Calculated properties

InNbC<sub>2</sub> (P6<sub>3</sub>mc, #186), -1.5% biaxial strain in the (0001) plane
functional: DFT-PBEsol
unit-cell parameter a: 3.509 Å
unit-cell edge length c: 11.13 Å
density: 6.482 g/cc
nearest-neighbor distance averaged over all atoms: 2.041 Å
minimum distance from In to its nearest neighbors: 2.175 Å
maximum first-shell In–neighbour separation r<sub>max</sub>: 2.288 Å

MoCoSiGe (Pmm2, #25), on the lattice of MoRuSiGe
functional: DFT-PBE
calculated energy band gap: 0.0 eV

MoP (P-6m2, #187), +1.12% shear strain between [1-100] and [11-20]
functional: DFT-PBE
remark: without LO-TO splitting
highest Γ-point phonon frequency: 399 cm-1
experimental value: unstrained MoP (P-6m2): highest zone-centre phonon 409 cm⁻¹ (single crystal, Raman at room temperature)

BaFe<sub>2</sub>Te<sub>3</sub> (Cmcm, #63)
functional: AM05
N(E) within ~0.4 eV of E<sub>F</sub>: 0.878 states/eV per atom
electron spin polarization in an energy window around E<sub>F</sub>: -12.92 %
maximum site-projected spin moment: 2.234 μ_B

Rb<sub>2</sub>Mg<sub>8</sub>YLuSb<sub>8</sub> (C2/m, #12), -1% biaxial strain in the (001) plane
functional: revPBE
remark: doubtful: the gap is so narrow that the bands may be inverted
orientationally averaged effective hole mass (harmonic average): 0.192 m_0

BaAl<sub>2</sub>SnO<sub>6</sub> (R32, #155), at 4.5 GPa
functional: DFT-PBEsol
remark: doubtful: the gap is so narrow that the bands may be inverted
m<sub>e</sub>*: 0.17 m_0

GeSSe (Pc, #7)
functional: DFT-PBEsol
density: 4.052 g/cc
nearest-neighbor distance averaged over all atoms: 2.285 Å
unit-cell parameter a: 6.160 Å
unit-cell edge length b: 8.042 Å
unit-cell edge length c: 6.143 Å
∠(a, c) of the conventional cell: 98.33 deg
experimental value: GeSSe (β): density 3.6 g/cm³ (phase obtained by shock compression)

VH<sub>2</sub> (I4/mmm, #139), on the lattice of CrH2
functional: DFT-PBE
N(E) within ~0.4 eV of E<sub>F</sub>: 0.482 states/eV per atom
highest Γ-point phonon frequency of the simulation cell: 1483 cm-1